Simulation summary

HSE06+D3 run on skutterudite cobalt triarsenide finished: unit-cell parameter a = 8.057 Å; vs experimental value: a = 8.206 Å (skutterudite, 298 K)
OFR2 run on nickel finished: spin contribution to the Ni magnetic moment = 0.71 μB; vs experimental value: ordered moment 0.62 μB (for Ni, neutron scattering)
rev-vdW-DF2 run on δ-TiH2 (space group Fm-3m) finished: V/N = 7.1 A^3/atom; vs experimental value: volume 7.25 Å³/atom (diffraction)
hybrid DFT (HSE06) run on CsLaP4O12 (space group P21) finished: unit-cell parameter a = 7.271 Å, length of lattice vector b = 9.343 Å, c = 8.900 Å
DFT (PBE) run on Ba2V2Te2O11 (space group P2_1/m, No. 11) finished: V/N = 17.0 A^3/atom; vs experimental value: volume 16.18 Å³/atom (293 K, diffraction)
vdW-DF-cx run on mercuric chloride (space group Pnma, No. 62) finished: enthalpy of formation = -0.72 eV per atom; vs experimental value: formation enthalpy -55 kcal/mol (HgCl2 type, 298 K)
r2SCAN, corrected for spin-orbit coupling run on monoclinic thallium gallium diselenide (space group C2/c, No. 15) finished: enthalpy of formation = -0.65 eV per atom
optB86b-vdW run on cubic Laves phase NdIr2 finished: V/N = 18.6 A^3/atom; vs experimental value: volume 18.33 Å³/atom (diffraction)
vdW-DF2 run on rock-salt NbC (space group Fm-3m) finished: net magnetic moment μ = 0.00 μB/atom
OFR2 run on L12 Pd3Sn (space group Pm-3m) finished: V/N = 15.8 A^3/atom; vs experimental value: volume 15.71 Å³/atom (diffraction)
r2SCAN0 run on beta-NaFeO2-type zinc germanium nitride finished: calculated lowest direct bandgap = 4.40 eV; vs experimental value: band gap 3.2 eV (powder, diffuse reflectance at room temperature)
HSEsol run on Na2In2GeSe6 (space group Cc) finished: calculated lowest direct bandgap = 2.41 eV; vs experimental value: optical gap 2.47 eV (at an unstated temperature)
DFT (r2SCAN) run on chalcopyrite cadmium germanium arsenide (space group I-42d, No. 122) finished: longitudinal acoustic velocity (vL) = 4.32 km s⁻¹, transverse sound velocity = 2.38 km s⁻¹, Debye temperature (ΘD) = 266 K; vs experimental value: longitudinal speed of sound 3.78 km/s, Debye temperature 257 K (chalcopyrite, 4.2 K, from elastic constants)
HSEsol run on molybdenum oxydichloride (space group C2/m, No. 12) finished: spin contribution to the Mo magnetic moment = 0.59 μB
r2SCAN0 run on CuHg(SeO3)2 (space group P2_1/c, No. 14) finished: V/N = 14.6 A^3/atom; vs experimental value: volume 14.51 Å³/atom (293 K, diffraction)
DFT (PBE) run on Mn15Si26 (space group I-42d, No. 122) finished: spin contribution to the Mn magnetic moment = 0.10 μB
HSE06, corrected for spin-orbit coupling run on (NH4)6Sb4(SO4)3F12 (space group P3) (remark: it relaxed far from the starting structure) finished: enthalpy of formation = -1.27 eV per atom
r2SCAN, corrected for spin-orbit coupling run on KTaO3 (space group Pm-3m) finished: enthalpy of formation = -2.92 eV per atom; vs experimental value: formation enthalpy -1408 kJ/mol (perovskite, powder, calorimetry)
PBE, Reuss's bound, as under hydrostatic pressure run on sodium nitrite (space group Imm2, No. 44) finished: bulk modulus = 22 GPa; vs experimental value: bulk modulus 21.9 GPa (single crystal, X-ray diffraction in a diamond anvil cell)
hybrid DFT (HSE06) run on cubic cesium lead chloride finished: unit-cell parameter a = 5.706 Å; vs experimental value: a = 5.61 Å (cubic perovskite)
DFT (PBEsol) run on orthoferrite ytterbium ferrite finished: spin contribution to the Yb magnetic moment = 0.55 μB, spin contribution to the Fe magnetic moment = 2.33 μB
r2SCAN0 run on Ag2MoO4 (space group Fd-3m) finished: calculated bandgap = 4.72 eV; vs experimental value: optical gap 3.38 eV (the highest of five samples, the lowest being 3.30 eV, at an unstated temperature, by diffuse reflectance, on a powder)
AM05 run on rock-salt barium sulfide finished: unit-cell parameter a = 6.366 Å; vs experimental value: a = 6.39 Å (rock salt)
DFT (LDA) run on NaBaP3O9 (space group P212121) finished: V/N = 13.3 A^3/atom; vs experimental value: volume 14.02 Å³/atom (diffraction)
r2SCAN, at 300 K with vibrations run on cobalt triphosphide (space group Im-3, No. 204) finished: V/N = 14.3 A^3/atom; vs experimental value: volume 14.33 Å³/atom (diffraction)
DFT (LDA) run on barium hexaferrite (space group P6_3/mmc, No. 194) (remark: in its own antiferromagnetic order) finished: net magnetic moment μ = 0.00 μB/atom; vs experimental value: saturation moment per atom 0.625 μB (M-type hexagonal ferrite (magnetoplumbite), 0 K)
r2SCAN+D3 run on Sr2SnS3F2 (space group Pnma, No. 62) finished: unit-cell parameter a = 5.929 Å, length of lattice vector b = 18.824 Å, c = 5.923 Å; vs experimental value: a = 5.936, b = 18.842, c = 5.949 Å (diffraction, on the paper's own axes)
DFT (r2SCAN) run on rock-salt barium oxide (space group Fm-3m, No. 225) finished: enthalpy of formation = -2.76 eV per atom; vs experimental value: formation enthalpy -548 kJ/mol, or -2.84 eV/atom (quoted experimental value)
DFT (PBEsol) run on C15 GdFe2 (space group Fd-3m, No. 227) finished: enthalpy of formation = -0.06 eV per atom; vs experimental value: formation enthalpy -34.79 kJ/mol (298 K, solution calorimetry in molten Al)
RPBE run on filled skutterudite EuOs4Sb12 finished: enthalpy of formation = -0.12 eV per atom
hybrid DFT (HSE06) run on scheelite-type barium tungstate finished: total (electronic + ionic) dielectric constant = 9.1; vs experimental value: static permittivity 8 (ceramic, microwave frequency)
hybrid DFT (HSE06) run on TlTaS3 (space group Pnma, No. 62), at the r2SCAN geometry finished: calculated bandgap = 1.10 eV; vs experimental value: optical gap 0.78 eV (at an unstated temperature)